DFT results

triclinic CoSn2O6 (space group P1) by r2SCAN+U+rVV10 -> enthalpy of formation -1.5 eV per atom
KOsBeH7 (space group P-1) by r²SCAN -> calculated smallest direct band-gap energy E_g,dir 4.14 eV
Ni11Ir (space group P-3m1) by r²SCAN -> V/N 11 Å3/atom
rhombohedral BeSiF6 (space group R-3) by r²SCAN -> mass per unit volume 3.43 g/cc, cohesive energy (E_coh) 5.04 eV per atom
orthorhombic MoNi4P (space group Pmma) by r²SCAN -> mass per unit volume 8.85 g/cc, decomposition energy (negative if stable) 56 meV/atom, cohesive energy (E_coh) 4.86 eV per atom, density of states at the Fermi energy 0.93 per eV per atom
Ni3TeO6 (space group R3) by r2SCAN+U -> net magnetic moment μ 0.0 μB/atom
triclinic CrMo4O15 (space group P1) by r2SCAN+rVV10 -> enthalpy of formation -2.0 eV per atom
TaCo6Zn (space group Fm-3m) by r²SCAN -> lowest Γ-point optical vibrational wavenumber 96 cm-1, highest Γ-point phonon frequency without LO–TO splitting 280 cm-1
orthorhombic PtInSi2 (space group Cmce) by r²SCAN -> net magnetic moment μ 0.0 μB/atom
MgNi2O4 (space group Imma) by r2SCAN+U -> shear modulus 93 GPa, Young's modulus 232 GPa
orthorhombic Zn2In2NbN5 (space group Pna21) by r²SCAN -> enthalpy of formation -0.4 eV per atom
orthorhombic SrZr3CS5 (space group Amm2) by r²SCAN -> V/N 20 Å3/atom
monoclinic FeTiO3F (space group Pc) by r2SCAN+U -> mass per unit volume 4.46 g/cc, decomposition energy (negative if stable) 22 meV/atom; vs experimental value: FeTiO3F (rutile, P42/mnm): density = 4.39 g/cm³ (X-ray density, X-ray cell)
ice XI (H2O) by HSE06+D3 -> V/N 10 Å3/atom; vs experimental value: volume = 10.72 Å³/atom (diffraction)
Mn2GaPo (space group P4/nmm) by r²SCAN -> maximum local magnetic moment 3.91 μB, μ_0M_s 0.00 T, absolute spin polarisation at the Fermi level 0.00 %, energy change from FM to the most stable non-FM ordering -130 meV per magnetic atom
rhombohedral NiPd (space group R-3m) by r²SCAN -> enthalpy of formation 0.0 eV per atom